Calculated properties

La₂Hf₃O₉ (I23) was studied in HSE, where its calculated largest energy gap near the Fermi level equals 4.380 eV and its calculated E_LUMO − E_HOMO equals 4.380 eV.
Within GGA-PBEsol, Cl substituting for O (site 3 of 4) in Na2Ca2C3O9 (Amm2) (11.1% Cl) (remark: doubtful) is found to have a calculated largest energy gap near the Fermi level of 1.875 eV. As measured, undoped Na2Ca2C3O9 (Amm2) has an optical gap of 6.05 eV (powder, UV cutoff edge in diffuse reflectance).
Within RS-DDH, SnS2 (R-3m) is found to have a calculated largest energy gap near the Fermi level of 2.397 eV and a calculated E_LUMO − E_HOMO of 2.397 eV. Experimentally, SnS2 (P-3m1) has a band gap of 2.1 eV (n-type).
NaNiAsO₄ (P1̄) was studied in DFT-LDA, where its calculated largest energy gap near the Fermi level equals 0.758 eV and its calculated E_LUMO − E_HOMO equals 0.758 eV.
Within HSE, ordered AlP₀.₅As₀.₅ (R3) is found to have a calculated largest energy gap near the Fermi level of 1.395 eV and a calculated E_LUMO − E_HOMO of 1.395 eV.
Within HSE06+D3(BJ), Pb_Ga (site 4 of 4) in ordered GaSe₀.₂₅S₀.₇₅ (C2/m) (1 out of 24) is found to have a calculated largest energy gap near the Fermi level of 0.788 eV, a calculated E_LUMO − E_HOMO of 0.723 eV, a total magnetic moment per cell of 1 μB and a largest local spin magnetic moment μ_spin of 0.143 μB.
Ge_P in Sr₂CuP₂O₈ (C2/m) (1 out of 4) was studied in HSE (remark: not the ground state; doubtful), where its calculated largest energy gap near the Fermi level equals 2.178 eV.
Within r²SCAN, Cu_Zn in CsAuZnTe₂ (C2/m) (1 out of 6) is found to have a calculated largest energy gap near the Fermi level of 1.508 eV and a calculated E_LUMO − E_HOMO of 0.000 eV.
V_S⁰ (next to 4 Cd) in ordered Cd₀.₅Zn₀.₅S₀.₇₅Se₀.₂₅ (R3m) (32-atom supercell) was studied in r2SCAN+D3(BJ), where its calculated largest energy gap near the Fermi level equals 1.479 eV and its calculated E_LUMO − E_HOMO equals 1.479 eV.
Within DSH, Hf₃SnSSe₇ (P3m1) is found to have a calculated largest energy gap near the Fermi level of 1.361 eV and a calculated E_LUMO − E_HOMO of 1.361 eV.
W_V in scheelite-type YVO₄ (1 out of 4) was studied in TPSS, where its calculated largest energy gap near the Fermi level equals 2.801 eV and its calculated E_LUMO − E_HOMO equals 0.000 eV. In the lab, undoped YVO4 (zircon, I41/amd) shows a band gap of 3.8 eV (single crystal, optical absorption and reflectance).
Hg substituting for Al (next to 2 As and 2 P) in Ga4Al3P3As4 (Cm) (1 in 6) was studied in HSE, where its calculated largest energy gap near the Fermi level equals 1.648 eV and its calculated E_LUMO − E_HOMO equals 0.000 eV.